Simulation summary

r²SCAN gives Fe3C-type Pd3Si (without spin polarization) a volume per atom of 14.5 Å3/atom. r²SCAN gives triclinic Bi2FeO5 (P1) a volume per atom of 14.4 Å3/atom. r²SCAN gives monoclinic Ga2ZrO5 (C2/c) a volume per atom of 11.0 Å3/atom. r²SCAN predicts that orthorhombic TiMnAs (Pnma) has a volume per atom of 14.6 Å3/atom. r²SCAN+U gives triclinic Co2MnSiO6 (P-1) a volume per atom of 10.1 Å3/atom. r²SCAN+rVV10 predicts that monoclinic V3Sb4 (C2/m) has a volume per atom of 22.4 Å3/atom. r²SCAN+rVV10 gives CrBi3As (P1) a volume per atom of 27.9 Å3/atom. r²SCAN gives monoclinic Sc4N (P2/m) a volume per atom of 19.7 Å3/atom. r²SCAN+rVV10 predicts that Pt2TeSe4 (Pm) has a volume per atom of 22.4 Å3/atom. r²SCAN predicts that orthorhombic Y2FeSn4 (Amm2) has a volume per atom of 24.4 Å3/atom. r²SCAN gives orthorhombic Y3InN4 (Cmcm) a volume per atom of 14.7 Å3/atom. r²SCAN predicts that triclinic In2B (P-1) (without spin polarization) has a volume per atom of 21.5 Å3/atom. r²SCAN gives Ag2HfSiO5 (P21/c) a volume per atom of 12.6 Å3/atom. r²SCAN+rVV10 gives MgGe2Se5 (I-42d) a volume per atom of 27.0 Å3/atom. Measurements on Ba2(SO5)(SO3) (Pnma) find a volume of 14.44 Å³/atom (diffraction). r²SCAN gives Ba2(SO5)(SO3) (Pm) a volume per atom of 16.1 Å3/atom. r²SCAN+rVV10 predicts that monoclinic TiNb2As5 (C2/m) (without spin polarization) has a volume per atom of 18.4 Å3/atom. r²SCAN+U+rVV10 predicts that monoclinic CrSi2O5 (C2/m) has a volume per atom of 14.5 Å3/atom. In the lab, FeN (F-43m) shows a volume of 9.99 Å³/atom (diffraction). GGA-PBEsol gives zinc blende FeN (F-43m) a volume per atom of 9.1 Å3/atom. HSE06+D3 gives monoclinic FeCN3H6S2 (C2/c) a volume per atom of 12.2 Å3/atom. r²SCAN+rVV10 gives monoclinic Au3Sb4 (P2/m) (without spin polarization) a volume per atom of 25.1 Å3/atom. r²SCAN gives trigonal Hf3BN5 (P3) a volume per atom of 12.6 Å3/atom. r²SCAN+rVV10 predicts that orthorhombic K2CaTe2 (Ibam) has a volume per atom of 42.0 Å3/atom. Experiment gives Nb (Im-3m) a volume of 18.07 Å³/atom (diffraction). r²SCAN predicts that A15 Nb has a volume per atom of 18.5 Å3/atom. Experimentally, NiO (Fm-3m) has a volume of 9.11 Å³/atom (diffraction). r²SCAN predicts that hexagonal NiO (P63/mmc) has a volume per atom of 9.1 Å3/atom. r²SCAN predicts that tetragonal YPdPt6Al4 (I-4m2) has a volume per atom of 15.3 Å3/atom. Experimentally, GeO2 (P3121) has a volume of 13.54 Å³/atom (298 K, diffraction). r²SCAN+U+rVV10 predicts that α-quartz GeO2 (P3121) has a volume per atom of 13.2 Å3/atom. r²SCAN predicts that hexagonal Ta2Co3Si (P63/mmc) has a volume per atom of 12.5 Å3/atom. r²SCAN gives rhombohedral Mn2Co3 (R-3m) a volume per atom of 11.9 Å3/atom. r²SCAN+U gives cubic Ba8Mn3Os4WO24 (Pm-3m) a volume per atom of 13.5 Å3/atom. r²SCAN predicts that orthorhombic MgNi3P2 (Pmmn) has a volume per atom of 12.5 Å3/atom. r²SCAN+U gives GaV2O4 (Cm) a volume per atom of 10.5 Å3/atom. r²SCAN gives tetragonal BaVC (P4mm) a volume per atom of 26.8 Å3/atom.